With rSCAN, we obtain for B2AsP (R3m) a volume of 12.6 Å³/atom. Calculations on NbTaNa2O6 (P4/mmm, tetragonal) (-1.5% isotropic strain within the (001) plane) with GGA-PBEsol yield an energy relative to the unstrained cell of 9.349 meV/atom and a mean in-plane stress, positive in tension of -8.185 GPa. With r²SCAN, we obtain for Pb4SSe3 (P4/mmm) (remark: without LO-TO splitting) a highest zone-center phonon of 175 cm-1. Calculations on MgCdS2 (P3m1) (-3% uniaxial strain along [11-20], other dimensions held) with CHGNet 0.3.0 (machine-learned potential) yield an energy relative to the unstrained cell of 4.200 meV/atom and a uniaxial stress, positive in tension of -1.892 GPa. With GGA-PBE, we obtain for a sheet of SnPtS4 an ionization potential of 6.07 eV. Calculations on AlCu (R-3m, rhombohedral) with GGA-PBE yield a volume of 13.8 Å³/atom. When AlCu (C2/m) is measured, the volume is 14.03 Å³/atom (diffraction). With WC, we obtain for BC8 Ge (-3% isotropic strain within the (111) plane) a theoretical band gap of 0.00 eV. With HSE03, we obtain for a two-dimensional structure of SnSe (biaxial strain ε_∥ = +1%) (remark: doubtful: the k-points may have missed a band edge, or a crossing of bands) an ionization potential of 4.48 eV. Calculations on CsRbSnI6 (F-43m) (+0.75% uniaxial strain along [111]) with GGA-PBEsol yield a lattice constant a of 11.53 Å, a density of 4.764 g/cm³, a mean distance to the nearest neighbour of 3.135 Å, a shortest distance from I to its first shell of neighbours of 2.870 Å, a longest distance from I to its first shell of neighbours of 2.870 Å and a mean transverse strain of -0.165 %. Calculations on Ti2GeSiO8 (C2/m, monoclinic) with HSEsol yield a theoretical band gap of 2.64 eV. With PBE+D3(BJ), we obtain for 2H-WSe2 (P6_3/mmc, hexagonal) (under 1.5 GPa pressure) (remark: without LO-TO splitting) a highest zone-center phonon of 309 cm-1. Experiment gives WSe2 (P63/mmc) at ambient pressure a highest zone-centre phonon of 310 cm⁻¹ (resonant Raman scattering). With LAK, we obtain for MoWSi2C4 (P3m1, trigonal) (+1% isotropic strain within the (0001) plane) a theoretical band gap of 0.00 eV. With PET-OMat-S (machine-learned potential), we obtain for ScCd3Ag4 (Im-3m) a formation energy of -0.07 eV/atom. Calculations on a two-dimensional structure of SnSSe with optB88-vdW (remark: doubtful) yield an ionization potential of 6.41 eV. Calculations on ordered Sn0.5Si0.5O2 (C2, monoclinic) (+1.5% isotropic strain within the (100) plane) with GGA-PBE yield a lattice constant a of 5.305 Å, a lattice constant b of 9.570 Å, a lattice constant c of 9.137 Å, a density of 3.019 g/cm³, a mean distance to the nearest neighbour of 1.710 Å and a shortest distance from Si to its first shell of neighbours of 1.624 Å. Calculations on ZrHfBa2O6 (Fm-3m, cubic) (lattice fixed to that of Ba2ZrTiO6) with GGA-PBEsol (remark: without LO-TO splitting) yield a highest zone-center phonon of 897 cm-1.